{"compound": "cubic ZrC", "system": "under an applied pressure of 4 GPa", "method": "DFT-r2SCAN", "atomic volume [Å^3/atom]": 12.9, "lab value": "ZrC (Fm-3m) at ambient pressure: volume = 12.98 Å³/atom (298 K, diffraction)"}
{"compound": "ScZn", "space_group": "Fd-3m", "system": "on the lattice of LiZn", "method": "DFT-PBEsol", "electronic density of states near the Fermi level (within about 0.2 eV) [states/eV per atom]": 1.759, "mean magnitude of the group velocity on the Fermi surface [10⁵ m/s]": 1.976, "unscreened plasma energy averaged over polarisation directions [eV]": 4.608, "ρ0λ averaged over transport directions [10⁻¹⁶ Ω m²]": 6.139}